Computed values

PBEsol gives cubic perovskite strontium chromite (space group No. 221) a calculated energy band gap of 0.00 eV. PBE gives titanium orthosilicate (TiSiO₄) (space group No. 65) an average volume per atom of 9.3 A^3/atom. SevenNet-l3i5 (machine-learned potential) gives PbFe₂HfO₆ (space group No. 146) an elastic stiffness coefficient c44 of 38.01 GPa, a ν_VRH of 0.326, an isotropic aggregate VP of 4.856 km s⁻¹, a vt (polycrystal) of 2.469 km s⁻¹ and a Debye temperature ΘD from the average sound velocity of 354.8 K. RPBE gives cubic Laves phase SrPd₂ a lowest optical phonon frequency at Γ (imaginary shown as negative) of 76.72 cm^-1. LDA predicts that AlB₅N₄P₂ (space group No. 8) has an average volume per atom of 10.9 A^3/atom. PBEsol gives SnReS₃Se (space group No. 156) a net magnetic moment μ of 0.14 μ_B/atom. PBE predicts that 4H-SiC (space group P63mc) (+1.5% biaxial strain in the (0001) plane) (remark: without LO-TO splitting) has an ω_max(Γ) of 881 cm^-1. As measured, unstrained SiC (3-layer polytype, F-43m) has a highest zone-centre phonon of 795 cm⁻¹ (Raman). PBE gives AgS (space group No. 216) a density ρ of 5.033 g/cc, a mean nearest-neighbour distance of 2.466 Å, an a-axis length of 5.694 Å and an average S-site bond length (4 nearest neighbors) of 2.466 Å. MACE-MPA-0 (machine-learned potential) predicts that an atomically thin sheet of Cd₂SeTe has an E_f of -0.35 eV atom⁻¹. r2SCAN gives ZrCoBi (space group No. 216) an a-axis length of 6.185 Å, a density ρ of 10.08 g/cc and a mean nearest-neighbour distance of 2.678 Å. Experimentally, it has a = 6.174 Å (polycrystal, X-ray diffraction). WC gives lithium arsenide (Li₃As) (space group No. 194) an elastic stiffness coefficient c33 of 92.03 GPa and an elastic stiffness coefficient c44 of 23.99 GPa. PBEsol gives PbSi3C2Ge2 (space group Cm) a DOS within ~0.2 eV of EF of 0.241 states/eV per atom. HSE06@PBE predicts that GeSi₅N₈ (space group No. 82) (biaxial ε∥ = +1%, (110) plane) has a calculated lowest direct bandgap of 5.041 eV. HSE06@PBE predicts that Ge₃Si₃N₈ (space group No. 174) (biaxial ε∥ = +0.5%, (0001) plane) has a calculated lowest direct bandgap of 4.391 eV. PBEsol gives PdNiAg2 (space group Pmmm) (spins alternating (010) planes) a net magnetic moment μ of 0.00 μ_B/atom. PET-MAD-S 1.6 (machine-learned potential) gives NaInClI (space group No. 123) (remark: without LO-TO splitting) an ω_max(Γ) of 173 cm^-1.